DFT results

## monoclinic Y<sub>2</sub>AlSi<sub>2</sub> (C2/m), neutral Y vacancy (V<sub>Y</sub>), (001)-oriented, in-plane biaxial strain of +1.5%, supercell size 35 atoms
DFT (PBEsol) results
D(E) averaged from about 0.4 eV below to about 0.4 eV above E<sub>F</sub>: 0.497 states/eV per atom

## wurtzite AlN (P6<sub>3</sub>mc), (10-10) slab, 8.1 Å thin film
optB86b-vdW results
electron affinity (EA): 3.25 eV
observed: AlN (wurtzite, P63mc): electron affinity = 1.9 eV (298 K)

## Ga5P4As (Cm), (010) surface, 7.8 Å film
HSE06@PBE results
calculated VBM–CBM gap: 1.87 eV
observed: bulk Ga5P4As (alloy, F-43m): band gap = 2.2 eV (300 K)

## Ga<sub>2</sub>O<sub>3</sub>, (100) surface slab, about 12 Å thick, with aluminum in place of the outermost gallium
RPBE results
ionization energy: 6.73 eV